DFT results

1. tetragonal Cd2SSe (P-4m2): GGA-PBEsol Debye characteristic temperature from elastic data 197.7 K
2. rock-salt ZrN (Fm-3m), -1.5% biaxial strain in the (001) plane: r²SCAN ρλ perpendicular to the c-axis 6.464 10⁻¹⁶ Ω m², ρλ along the c-axis 6.696 10⁻¹⁶ Ω m², E_strained − E_unstrained 11.41 meV atom⁻¹, average in-plane stress (σxx + σyy)/2 (tensile > 0) -10.33 GPa
3. hexagonal Pd2CuIn (P-6m2): r2SCAN+D3(BJ) formation energy from the elements -0.2 eV atom⁻¹
4. rutile SnO2 (P42/mnm), +0.75% biaxial strain in the (001) plane: GGA-PBEsol computed band-gap energy 0.9 eV; vs measured: SnO2 (P42/mnm): band gap 3.5 eV (n-type electrode)
5. trigonal Sc2AlN3 (P-3m1), +1% biaxial strain in the (10-10) plane: PET-OMat-S (machine-learned potential) E_strained − E_unstrained 2.840 meV atom⁻¹, average in-plane stress (σxx + σyy)/2 (tensile > 0) 4.236 GPa
6. trigonal InB2N2P (P3m1): GGA-PBEsol computed band-gap energy 0.3 eV
7. hexagonal WSiC2 (P63mc): GGA-PBEsol atomic volume 12 Å3/atom
8. hexagonal ZrMoN2 (P-6m2): r²SCAN electrical resistivity at 300 K 74 uOhm cm
9. cubic Li2CuPb (F-43m): LDA bulk modulus B0 60 GPa
10. rhombohedral Ga2PAs (R-3m), on the lattice of Al2PAs: GFN1-xTB (tight binding) bulk modulus B0 124 GPa
11. tetragonal MoPdSi2 (P4/mmm): PET-OMat-S (machine-learned potential) formation energy from the elements -0.3 eV atom⁻¹
12. cubic Rb2GeF6 (Fm-3m), on the lattice of Rb2PdF6: GGA-PBEsol computed band-gap energy 6.2 eV
13. tetragonal SnSiO4 (I41/amd): GGA-PBEsol electron effective mass 0.27 m0
14. B2 MgLa, -1% uniaxial strain along [001]: GGA-PBEsol electronic density of states near the Fermi level (within about 0.2 eV) 0.986 states/eV per atom, average electron speed at the Fermi level 3.730 10⁵ m/s, orientationally averaged unscreened plasma frequency 3.816 eV, ab-plane unscreened plasma frequency 3.834 eV, intraband plasma frequency ωp (E ∥ c) 3.779 eV, mean ρ0 × λ over crystal directions 14.31 10⁻¹⁶ Ω m²
15. layered LiCoO2, at 6 GPa: PET-MAD-S 1.6 (machine-learned potential) lattice thermal conductivity at 300 K, averaged over x, y and z 37.05 W/(m·K), κ_lat ⊥ c at 300 K 49.65 W/(m·K), lattice thermal conductivity parallel to c (300 K) 11.85 W/(m·K), average κL at 300 K (isotopically pure) 37.82 W/(m·K); vs measured: LiCoO2 (R-3m) at ambient pressure: thermal conductivity 4 W/(m K) (polycrystal, 280 K, steady-state)
16. ferroelectric LiNbO3 (R3c): GLLB-SC (remark: doubtful) directional harmonic mean hole mass ⟨1/mh*⟩⁻¹ 2.382 m0
17. Cu3Au-type Pd3Pb: LDA elastic stiffness coefficient c44 72.80 GPa, Hill-averaged Poisson ratio 0.351, longitudinal wave velocity of the polycrystalline aggregate 4.320 km s⁻¹, polycrystalline transverse sound velocity 2.070 km s⁻¹, Debye characteristic temperature from elastic data 275.1 K
18. hexagonal CdTe, at 1.5 GPa: GGA-PBEsol Hill shear modulus 12.89 GPa, Hill-averaged Young's modulus 35.53 GPa, elastic stiffness coefficient c11 66.36 GPa, elastic stiffness coefficient c12 41.96 GPa, elastic stiffness coefficient c13 35.38 GPa; vs measured: CdTe (F-43m) at ambient pressure: shear modulus 14.2 GPa; CdTe (zincblende, F-43m) at ambient pressure: Young's modulus 37 GPa
19. PdCuSnSb (P3m1): r²SCAN formation energy from the elements -0.2 eV atom⁻¹
20. rock salt SrSe (Fm-3m), +1.5% uniaxial strain along [001]: GGA-PBE (remark: doubtful) electron effective mass 0.37 m0
21. zinc blende BAs, +1.5% biaxial strain in the (001) plane: revPBE computed smallest valence-to-conduction band gap at the same k-point 3.019 eV; vs measured: unstrained BAs (zinc blende, F-43m): smallest direct gap 4.12 eV (300 K, spectroscopic ellipsometry)
22. tetragonal Hf2Li (I4/mmm): GGA-PBEsol (remark: without LO-TO splitting) highest-frequency Γ mode without LO–TO splitting 374 cm^-1
23. β-Mg3As2 (P-3m1): LDA atomic volume 21 Å3/atom; vs measured: Mg3As2 (Pn-3m): volume 22.70 Å³/atom (diffraction)
24. trigonal AgAu3 (P-3m1): GGA-PBE computed band-gap energy 0.0 eV